Computed values

Crystal & Symmetry & System & Method & Remark & Result & experiment \\
\hline
Ba2NbO6Ru & P4/mmm & (110)-plane biaxial strain: +3%, cell clamped out of plane & GGA-PBEsol & - & density of states within about 0.2 eV of the Fermi level 0.317 states/eV per atom; spin polarisation near the Fermi level -20.65 %; largest spin moment on one atom 0.648 μB; energy relative to the unstrained cell 28.39 meV/atom; mean in-plane stress, positive in tension 10.85 GPa & - \\
W3Mo2 & Fmmm & -3% biaxial strain in the (001) plane & revPBE & - & density of states within about 0.2 eV of the Fermi level 0.524 states/eV per atom & - \\
hcp aluminum & P63/mmc & ε_biax = -1.6% in the (0001) plane & GGA-PBE & - & density of states within about 0.2 eV of the Fermi level 0.420 states/eV per atom; mean in-plane stress, positive in tension -2.812 GPa & - \\
Co3Ru & R-3m & - & GGA-PBEsol & - & density of states within about 0.2 eV of the Fermi level 1.331 states/eV per atom; mean Fermi velocity 3.099 10⁵ m/s; spin polarisation near the Fermi level -35.83 %; largest spin moment on one atom 1.616 μB & - \\
TiNbAl6 & Cmmm & -1.5% uniaxial strain along [100] & LDA (VWN) & - & density of states within about 0.2 eV of the Fermi level 0.313 states/eV per atom & - \\
AgIn & Pm-3m & - & WC & - & density of states within about 0.2 eV of the Fermi level 0.394 states/eV per atom; mean Fermi velocity 12.03 10⁵ m/s & - \\
PtSiCSn & P3m1 & at 12 GPa & DFT-LDA & - & density of states within about 0.2 eV of the Fermi level 0.280 states/eV per atom & - \\
Al4C2Ge & R3m & - & DFT-LDA & - & density of states within about 0.2 eV of the Fermi level 0.265 states/eV per atom & - \\
WNbTe4 & - & sheet, +1% biaxial strain in its plane & GGA-PBE & - & density of states within about 0.2 eV of the Fermi level 0.645 states/eV per atom & - \\
SrNbO3 & Pm-3m & at 10 GPa & r2SCAN meta-GGA & - & density of states within about 0.2 eV of the Fermi level 0.219 states/eV per atom & - \\
VMn2Si & Fm-3m & - & r2SCAN meta-GGA & doubtful & density of states within about 0.2 eV of the Fermi level 0.429 states/eV per atom; mean Fermi velocity 3.064 10⁵ m/s; spin polarisation near the Fermi level -99.24 %; largest spin moment on one atom 0.869 μB & - \\
AgIn3Ni & P3m1 & ε_biax = +0.5% in the (10-10) plane & DFT-LDA & - & density of states within about 0.2 eV of the Fermi level 0.296 states/eV per atom & - \\
S2SeSn2Te & P3m1 & - & r2SCAN+rVV10 & - & density of states within about 0.2 eV of the Fermi level 0.243 states/eV per atom & - \\
MnCoPdNi & Pmm2 & +2% biaxial strain in the (010) plane & GGA-PBE & - & density of states within about 0.2 eV of the Fermi level 0.795 states/eV per atom; mean Fermi velocity 2.724 10⁵ m/s; spin polarisation near the Fermi level -62.97 %; largest spin moment on one atom 3.671 μB; energy relative to the unstrained cell 4.334 meV/atom; mean in-plane stress, positive in tension 2.229 GPa & - \\
TaNbN2 & Pmm2 & at 3 GPa & GGA-PBE & - & density of states within about 0.2 eV of the Fermi level 0.057 states/eV per atom & - \\
In3AlN2Sb2 & Pmm2 & -1.6% uniaxial strain along [010] & GGA-PBEsol & - & density of states within about 0.2 eV of the Fermi level 0.371 states/eV per atom; energy relative to the unstrained cell 1.283 meV/atom; uniaxial stress, positive in tension -0.964 GPa & - \\
C4NbTa2Ti & Cmmm & sheared by +6.75% between the [100] and [001] axes & GGA-PBEsol & - & density of states within about 0.2 eV of the Fermi level 0.333 states/eV per atom; energy relative to the unstrained cell 44.84 meV/atom; shear stress 20.05 GPa & - \\
Co3Cu3Pt2 & P4mm & - & GGA-PBE & - & density of states within about 0.2 eV of the Fermi level 0.867 states/eV per atom; spin polarisation near the Fermi level -53.80 %; largest spin moment on one atom 1.774 μB & - \\
AsCrNi & P-62m & - & GGA-PBEsol & - & density of states within about 0.2 eV of the Fermi level 0.558 states/eV per atom; spin polarisation near the Fermi level 49.09 %; largest spin moment on one atom 2.721 μB & ordered moment 1.25 μB (powder, for Cr, neutron diffraction) \\
TiS2 (titanium disulfide) & P-3m1 & ε_biax = -3% in the (0001) plane & GGA-PBEsol & - & density of states within about 0.2 eV of the Fermi level 0.239 states/eV per atom; mean Fermi velocity 4.340 10⁵ m/s & - \\
HfZrNb2N4 & Pmm2 & -2% biaxial strain in the (001) plane & r2SCAN+rVV10 & - & density of states within about 0.2 eV of the Fermi level 0.408 states/eV per atom & - \\
Ge4NiPd2Pt & Pm & ε_biax = -2.25% in the (001) plane & GGA-PBE & - & density of states within about 0.2 eV of the Fermi level 0.357 states/eV per atom; energy relative to the unstrained cell 8.827 meV/atom; mean in-plane stress, positive in tension -3.980 GPa & - \\
Ba6O2SnZr & P4/mmm & +3% uniaxial strain parallel to [001] & GGA-PBEsol & - & density of states within about 0.2 eV of the Fermi level 1.188 states/eV per atom & - \\
AlCuIrNi & P4mm & - & LAK & - & density of states within about 0.2 eV of the Fermi level 0.606 states/eV per atom; mean Fermi velocity 3.467 10⁵ m/s & - \\